Calculated properties

[DFT-LDA] B2 ruthenium aluminide, substitutional Hg impurity at the Al site (HgAl), 1-in-16 replacement: cell parameter a = 2.975 angstrom, average distance from the impurity site to the 8 nearest atoms = 2.625 angstrom, ΔV_atom/V_atom = 1.727 %
[GGA-PBEsol] hexagonal Li3Sb (space group P63/mmc): cell parameter a = 4.643 angstrom, unit-cell parameter c = 8.258 angstrom [experiment: a = 4.71, c = 8.326 Å (hexagonal Na3As (D0_18) type, high-temperature modification)]
[GGA-PBE] YInSc2Ga2N6 (space group C2): cell parameter a = 5.628 angstrom, lattice parameter b = 9.605 angstrom, unit-cell parameter c = 5.624 angstrom, ρ = 6.041 g/cm³, mean distance to the closest neighbouring atom = 2.186 angstrom, average distance from Ga to its 6 nearest neighbors = 2.235 angstrom
[PBE+D3(BJ)] TiVS2Se2 (space group P3m1), Cl substituting for S (next to 3 Ti), 12.5% Cl: cell parameter a = 3.293 angstrom, unit-cell parameter c = 12.09 angstrom, average distance from the impurity site to the 3 nearest atoms = 2.500 angstrom, ΔV_atom/V_atom = 0.438 %
[GGA-PBEsol] ordered In₀.₅Ga₀.₅Se₀.₅Te₀.₅, substitutional Pb impurity at the Ga site (PbGa) in a sheet, 1-in-9 replacement: cell parameter a = 4.054 angstrom, separation of the outermost nuclei along the surface normal = 5.384 angstrom, average distance from the impurity site to the 4 nearest atoms = 2.889 angstrom, per-atom area change ΔA/A_0 = 2.051 %
[PBE+D3(BJ)] ordered In₀.₅Ga₀.₅Se₀.₇₅Te₀.₂₅ (space group P1), substitutional P impurity at the Se site (PSe) (site 1 of 3), +1% biaxial strain in the (100) plane (indexed on the ordered cell), 1 in 12: cell parameter a = 4.029 angstrom, lattice parameter b = 6.995 angstrom, unit-cell parameter c = 8.285 angstrom, average distance from the impurity site to the 3 nearest atoms = 2.443 angstrom, ΔV_atom/V_atom = -1.669 %
[GGA-PBE] Pt₂PdNiSi₄ (space group Pm), substitutional Cu impurity at the Ni site (CuNi), 1-in-4 replacement: cell parameter a = 5.504 angstrom, lattice parameter b = 3.555 angstrom, unit-cell parameter c = 5.982 angstrom, average distance from the impurity site to the 10 nearest atoms = 2.627 angstrom, ΔV_atom/V_atom = 0.681 %
[DFT-LDA] Au2AgSn (space group P-6m2), As substituting for Sn, 1 in 8: cell parameter a = 4.127 angstrom, unit-cell parameter c = 5.518 angstrom, average distance from the impurity site to the 6 nearest atoms = 2.643 angstrom, ΔV_atom/V_atom = -1.056 %
[GGA-PBE] Ca₃PbF₈ (space group Cmmm), substitutional O impurity at the F site (OF) (next to 3 Ca, 6 F and 1 Pb), 1-in-16 replacement: cell parameter a = 7.908 angstrom, lattice parameter b = 11.28 angstrom, unit-cell parameter c = 3.989 angstrom, average distance from the impurity site to the 10 nearest atoms = 2.662 angstrom, ΔV_atom/V_atom = -0.730 %
[GGA-PBE] Cs2HfCl6 (space group Fm-3m): cell parameter a = 10.72 angstrom [experiment: a = 10.395 Å (K2PtCl6 type)]
[r²SCAN] ordered Sn₀.₂₅Si₀.₂₅Ge₀.₅ (space group P4̄m2), substitutional P impurity at the Ge site (PGe), 1-in-16 replacement: cell parameter a = 4.119 angstrom, unit-cell parameter c = 5.835 angstrom, average distance from the impurity site to the 4 nearest atoms = 2.494 angstrom, ΔV_atom/V_atom = -0.063 %
[r²SCAN] CuAl (space group P-6m2): cell parameter a = 2.750 angstrom, unit-cell parameter c = 4.048 angstrom
[rev-vdW-DF2] 2H-tungsten ditelluride: cell parameter a = 3.549 angstrom, unit-cell parameter c = 14.12 angstrom, ρ = 9.467 g/cm³, mean distance to the closest neighbouring atom = 2.743 angstrom, mean interlayer distance = 7.058 angstrom [experiment: WTe2 (Pmn21): density 9.43 g/cm³]
[GGA-PBEsol] VTaC₂ (space group R3̄m): cell parameter a = 3.049 angstrom, unit-cell parameter c = 14.74 angstrom
[GGA-PBEsol] Ag3AsS3 (space group R3c), Si substituting for As, 1 in 4: cell parameter a = 10.24 angstrom, unit-cell parameter c = 9.292 angstrom, average distance from the impurity site to the 3 nearest atoms = 2.213 angstrom, ΔV_atom/V_atom = -1.841 %
[r²SCAN] Ti2Cu (space group I4/mmm), Hf substituting for Ti, 1 in 18: cell parameter a = 2.937 angstrom, unit-cell parameter c = 10.73 angstrom, average distance from the impurity site to the 12 nearest atoms = 2.871 angstrom, ΔV_atom/V_atom = 1.214 %
[GGA-PBEsol] Sn₃PbSe₄ (space group Pm3̄m), substitutional In impurity at the Sn site (InSn), 1-in-12 replacement: cell parameter a = 5.987 angstrom, average distance from the impurity site to the 6 nearest atoms = 3.002 angstrom, ΔV_atom/V_atom = -0.357 %
[GGA-PBEsol] Ga₃SbS₄ (space group I4/mmm), substitutional Sn impurity at the Sb site (SnSb), 1-in-4 replacement: cell parameter a = 5.376 angstrom, unit-cell parameter c = 10.67 angstrom, average distance from the impurity site to the 6 nearest atoms = 2.720 angstrom, ΔV_atom/V_atom = -0.119 %
[GGA-PBEsol] InGaAlN₃ (space group P3m1), substitutional Si impurity at the Ga site (SiGa), 1-in-4 replacement: cell parameter a = 3.246 angstrom, unit-cell parameter c = 8.084 angstrom, average distance from the impurity site to the 4 nearest atoms = 1.811 angstrom, ΔV_atom/V_atom = -0.753 %
[r²SCAN] HfNbC₂ (space group P6̄m2): cell parameter a = 3.196 angstrom, unit-cell parameter c = 5.320 angstrom, ρ = 10.42 g/cm³, mean distance to the closest neighbouring atom = 2.262 angstrom, smallest interatomic separation = 2.248 angstrom
[GGA-PBE] ordered In₁.₅Al₀.₅O₃ (space group R3): cell parameter a = 5.384 angstrom, unit-cell parameter c = 14.25 angstrom
[GGA-PBE] ordered ZnS₀.₅Se₀.₅ (space group R3m), substitutional P impurity at the Se site (PSe), 1-in-7 replacement: cell parameter a = 3.918 angstrom, unit-cell parameter c = 19.43 angstrom, average distance from the impurity site to the 4 nearest atoms = 2.317 angstrom, ΔV_atom/V_atom = -1.157 %
[GGA-PBEsol] lanthanum ferrite (space group R3̄c): cell parameter a = 5.442 angstrom, unit-cell parameter c = 13.09 angstrom
[r²SCAN] strontium gallium tantalate (space group I4/m), substitutional F impurity at the O site (FO) (4-fold site), 1-in-18 replacement: cell parameter a = 5.597 angstrom, unit-cell parameter c = 7.907 angstrom, average distance from the impurity site to the 2 nearest atoms = 2.148 angstrom, ΔV_atom/V_atom = 1.013 %
[GGA-PBE] InGaAl2N4 (space group Pm), C substituting for N (next to 3 Al and 1 Ga), 12.5% C: cell parameter a = 5.308 angstrom, lattice parameter b = 3.272 angstrom, unit-cell parameter c = 5.707 angstrom, average distance from the impurity site to the 4 nearest atoms = 2.017 angstrom, ΔV_atom/V_atom = 2.023 %
[GGA-PBEsol] ferroelectric lithium niobate (space group R3c), substitutional Ta impurity at the Nb site (TaNb), 1-in-8 replacement: cell parameter a = 5.134 angstrom, unit-cell parameter c = 13.81 angstrom, average distance from the impurity site to the 6 nearest atoms = 1.995 angstrom, ΔV_atom/V_atom = 0.017 %
[GGA-PBE] ordered In₀.₈Al₀.₂As (space group R3m), substitutional Cd impurity at the In site (CdIn) (site 2 of 4), with 25% cadmium: cell parameter a = 4.268 angstrom, unit-cell parameter c = 53.57 angstrom, average distance from the impurity site to the 4 nearest atoms = 2.673 angstrom, ΔV_atom/V_atom = -0.649 %
[r²SCAN] SrCuP (space group P63/mmc): cell parameter a = 4.107 angstrom, unit-cell parameter c = 8.516 angstrom [experiment: a = 4.146, c = 8.376 Å (X-ray diffraction)]
[PBE+D3(BJ)] ordered In₀.₇₅Ga₀.₂₅Se₀.₇₅S₀.₂₅ (space group P3m1), substitutional As impurity at the Se site (AsSe) (site 2 of 3), 1-in-12 replacement: cell parameter a = 3.943 angstrom, unit-cell parameter c = 15.98 angstrom, average distance from the impurity site to the 3 nearest atoms = 2.462 angstrom, ΔV_atom/V_atom = -0.699 %
[GGA-PBE] CdInGaSe4 (space group I-4), Sn substituting for Ga, 1 in 5: cell parameter a = 5.899 angstrom, unit-cell parameter c = 11.68 angstrom, average distance from the impurity site to the 4 nearest atoms = 2.716 angstrom, ΔV_atom/V_atom = 2.331 %
[GGA-PBE] Al₂Cu, (100) film, around 13 Å in thickness: cell parameter a = 2.785 angstrom, lattice parameter b = 4.651 angstrom, mean distance to the closest neighbouring atom = 2.633 angstrom, separation of the outermost nuclei along the surface normal = 11.43 angstrom
[GGA-PBE] iron (space group I4/mmm), Cu on a lattice site (CuFe), 1-in-32 replacement: cell parameter a = 2.426 angstrom, unit-cell parameter c = 3.685 angstrom, average distance from the impurity site to the 12 nearest atoms = 2.519 angstrom, ΔV_atom/V_atom = 0.642 %